First-principles data

HISS predicts that Ta2Ir5RuSi4 in I4/mmm, tetragonal has a calculated band gap Eg of 0.00 eV.
HISS predicts that MoCo5Al2 in R-3m, rhombohedral has a calculated band gap Eg of 0.00 eV.
GGA-PBEsol predicts that Sr2In6Cd in P-3m1, trigonal has a calculated band gap Eg of 0.00 eV.
SevenNet-0 (machine-learned potential) gives Ac2HfN2Se2 in I4/mmm, tetragonal an E_f of -1.85 eV/atom.
TM gives Ti2VSnSe8 in P3m1 a total magnetic moment per atom of 0.09 μ_B/atom.
r2SCAN+rVV10 predicts that Ni4V2Ge5 in Ibam (+2% uniaxial strain along [100], other dimensions held) has a N(E) within ~0.4 eV of EF of 0.649 states/eV per atom.
GGA-PBEsol predicts that SrCd2Bi2 in P-3m1, trigonal has an incompressibility of 38 GPa.
GGA-PBEsol gives TiCo7 in P-6m2, hexagonal (remark: doubtful) a volume of 10.8 Å³/atom.
SevenNet-0 (machine-learned potential) predicts that Cd2AlBiO6 in R3, rhombohedral has a volume of 12.3 Å³/atom.
PET-OMAD-S (machine-learned potential) gives InGa3N2As2 in P3m1, trigonal an incompressibility of 92 GPa.
r2SCAN+D3(BJ) predicts that VSSe in Cm, monoclinic has a volume of 18.9 Å³/atom.
PET-MAD-S 1.6 (machine-learned potential) predicts that InRhF6 in R-3, rhombohedral has an incompressibility of 45 GPa.
rSCAN gives B2 HfRu in Pm-3m a volume of 16.8 Å³/atom. In the lab, it shows a volume of 16.90 Å³/atom (diffraction).
SOGGA gives TaNb3W2Mo6 in Immm (at 9 GPa) a N(E) within ~0.4 eV of EF of 0.500 states/eV per atom.
PET-OMat-S (machine-learned potential) gives NiPt2Cu5 in Pmmm, orthorhombic a lowest zone-center optical phonon frequency (negative if imaginary) of 77.94 cm-1.
r²SCAN gives Ta5Nb2 in I4/mmm a N(E) within ~0.2 eV of EF of 1.323 states/eV per atom.
rSCAN gives Sr2Zn4GeSi3 in P-4m2, tetragonal a N(E) within ~0.2 eV of EF of 0.189 states/eV per atom.
QSGW predicts that lanthanum fluoride in P63/mmc, hexagonal (-2% uniaxial strain along [0001]) has a calculated band gap Eg of 12.77 eV. As measured, unstrained LaF3 (P-3c1) has an optical gap of 10.1 eV (295 K, synchrotron VUV absorption edge).
HSE gives CaLaGaSn in Amm2, orthorhombic a N(E) within ~0.2 eV of EF of 0.369 states/eV per atom, a mean Fermi velocity ⟨vF⟩ of 4.007 10⁵ m/s, a G_VRH of 32.32 GPa, an E_Hill of 79.78 GPa, a νH of 0.234 and a polycrystalline longitudinal elastic wave velocity vl of 4.246 km s⁻¹.
r2SCAN+D3(BJ) gives C6H8N10O10 in P-1, triclinic (+1% biaxial strain in the (001) plane) a volume of 9.9 Å³/atom. When unstrained C6H8N10O10 (P-1) is measured, the volume is 10.11 Å³/atom (173 K, diffraction).
LDA gives double perovskite BYNO (+1% uniaxial strain along [111], other dimensions held) (remark: doubtful) an electron effective mass m* of 0.66 m_e.
r²SCAN gives Zn3P2O8 in P-1, triclinic (-0.75% uniaxial strain along [010]) a volume of 11.2 Å³/atom. In experiments on unstrained Zn3P2O8 (C2/c), the volume is 12.80 Å³/atom (diffraction).
PET-MAD-S 1.6 (machine-learned potential) predicts that GaAlP2 in P3m1, trigonal (-2% biaxial strain in the (0001) plane) has an energy relative to the unstrained structure of 10.06 meV atom⁻¹ and an average in-plane normal stress (+ tensile, − compressive) of -4.077 GPa.
MS2 predicts that BaGeBr6 in Fm-3m (remark: doubtful) has a harmonic mean of the directional hole effective masses of 2.260 m_e.